## FeCoPt$_{2}$ in Pmmm, No. 47
PBEsol results
net magnetic moment μ: 1.37 Bohr magnetons per atom

## Hf$_{2}$CoPd$_{3}$Si$_{4}$ in C222, No. 21
LDA results
remark: doubtful: the smearing may have much effect on the result
net magnetic moment μ: 0.00 Bohr magnetons per atom

## TiMoPt$_{3}$Co$_{3}$ in P$\bar{4}$m2, No. 115, constrained to the TiMoRu$_{3}$Co$_{3}$ lattice
PBEsol results
net magnetic moment μ: 0.12 Bohr magnetons per atom

## MnSiS3, sheet, on the lattice of ZnSiS3
rev-vdW-DF2 results
net magnetic moment μ: 0.54 Bohr magnetons per atom

## MoCrSi2 in P21, -1.6% biaxial strain in the (001) plane
PBE results
remark: doubtful
net magnetic moment μ: 0.31 Bohr magnetons per atom

## Fe$_{6}$CoPt in P4/mmm, No. 123, -3% [110] uniaxial strain
PBE results
net magnetic moment μ: 2.28 Bohr magnetons per atom

## cubic BaFeO$_{3}$, AFM stacking of FM (110) layers
PBE results
net magnetic moment μ: 0.00 Bohr magnetons per atom
observed: BaFeO3 (cubic perovskite, Pm-3m): saturation moment per atom 0.7 μB (powder, in a saturating field, magnetisation)

## TiMo$_{3}$S$_{5}$Te$_{3}$ in P3m1, No. 156
rev-vdW-DF2 results
net magnetic moment μ: 0.03 Bohr magnetons per atom

## Ce3InO in Pm-3m
PBEsol results
net magnetic moment μ: 0.30 Bohr magnetons per atom

## manganous sulfide (MnS) in Cmc2$_{1}$, No. 36
HSE03 results
net magnetic moment μ: 0.00 Bohr magnetons per atom

## manganous oxide (MnO) in P4$_{2}$/mmc, No. 131
PBE results
remark: not the ground state
net magnetic moment μ: 1.74 Bohr magnetons per atom

## KLaCrO$_{3}$ in C2, No. 5, +2.4% isotropic strain within the (001) plane
BLYP results
net magnetic moment μ: 0.00 Bohr magnetons per atom

## CrMnP$_{2}$O$_{8}$ in P2$_{1}$/m, No. 11
r2SCAN results
net magnetic moment μ: 0.58 Bohr magnetons per atom

## ordered Hf$_{0.5}$Ti$_{0.5}$VO$_{4}$ in C222, No. 21, -1.5% isotropic strain within the (010) plane
PBE results
net magnetic moment μ: 0.17 Bohr magnetons per atom

## Hf$_{3}$V$_{2}$S$_{2}$Se$_{8}$ in P3m1, No. 156
PBE+D3(BJ) results
net magnetic moment μ: 0.14 Bohr magnetons per atom

## Bi2FeAlO6 in R-3, +2% biaxial strain in the (0001) plane, other dimensions held
PBE results
net magnetic moment μ: 0.50 Bohr magnetons per atom

## FePd$_{2}$ in P$\bar{3}$m1, No. 164
PW91 results
net magnetic moment μ: 1.22 Bohr magnetons per atom

## Pb$_{2}$Ir$_{2}$O$_{5}$ in P4/mmm, No. 123
PBE results
net magnetic moment μ: 0.17 Bohr magnetons per atom

## MnTaC$_{2}$ in Amm2, No. 38, constrained to the MnVC$_{2}$ lattice
r2SCAN results
net magnetic moment μ: 0.22 Bohr magnetons per atom

## VSn$_{3}$S$_{7}$Se in P3m1, No. 156, -2% isotropic strain within the (0001) plane
LDA results
net magnetic moment μ: 0.09 Bohr magnetons per atom

## Na$_{2}$MnP$_{2}$O$_{8}$ in P4bm, No. 100
PBE+U results
net magnetic moment μ: 0.23 Bohr magnetons per atom

## Ir4Mn3Al in Im-3m
optB88-vdW results
net magnetic moment μ: 1.49 Bohr magnetons per atom

## La$_{2}$FeScO$_{6}$ in P4/mmm, No. 123, at 5 GPa
AM05 results
net magnetic moment μ: 0.24 Bohr magnetons per atom

## LiGdSe$_{2}$ in R$\bar{3}$m, No. 166
HSE06 results
net magnetic moment μ: 1.75 Bohr magnetons per atom

## Sc$_{2}$Fe$_{3}$Ga in P6$_{3}$/mmc, No. 194
PBEsol results
net magnetic moment μ: 0.63 Bohr magnetons per atom

## Li2VGaO4 in P2/m, on the lattice of Li2VAlO4
PBEsol results
net magnetic moment μ: 0.25 Bohr magnetons per atom

## Cr$_{3}$GaP in Pm$\bar{3}$m, No. 221
LDA results
net magnetic moment μ: 1.26 Bohr magnetons per atom

## antiperovskite Mn$_{3}$GaC, constrained to the Mn$_{3}$GaN lattice
PBE results
net magnetic moment μ: 0.78 Bohr magnetons per atom
observed: unstrained Mn3GaC (cubic perovskite, Pm-3m): saturation moment per atom 0.852 μB (ferromagnetic cubic phase)

## manganous chloride (MnCl$_{2}$) in R$\bar{3}$m, No. 166, constrained to the CoCl$_{2}$ lattice
r2SCAN+rVV10 results
net magnetic moment μ: 1.67 Bohr magnetons per atom

## Cu$_{2}$FeGeS$_{4}$ in Fmm2, No. 42
mBJ results
net magnetic moment μ: 0.00 Bohr magnetons per atom

## Hg$_{3}$Co$_{3}$B$_{4}$O$_{12}$ in R3, No. 146
PBE+U results
net magnetic moment μ: 0.14 Bohr magnetons per atom

## IrCoNiAl in F-43m
WC results
net magnetic moment μ: 0.54 Bohr magnetons per atom